First-principles data

| crystal | space group | system | theory | result | experimental value |
|---|---|---|---|---|---|
| ZrHfN | Pmn21 | - | PET-OMat-S (machine-learned potential) | mean atomic volume 15.8 Å³/atom | - |
| Mo2As2O | R-3m | (0001) surface, 12.6 Å film | PBEsol | near-Fermi-level density of states (DOS, window half-width ≈ 0.2 eV) 0.864 states/eV per atom | - |
| ZnGaInO4 | R3m | In_i^0, +0.8% biaxial epitaxial strain on (0001) (ordered-phase indexing), 28-atom simulation cell | PBE+D3 | calculated largest Eg near the Fermi energy 0.505 eV; calculated energy of the lowest unoccupied state relative to the highest occupied state 0.000 eV | undoped ZnGaInO4 (R-3m): band gap 3.27 eV (powder, optical gap) |
| IrLaP (110) surface | I41md | film 7.3 angstroms in thickness | r2SCAN | workfunction 3.34 eV | - |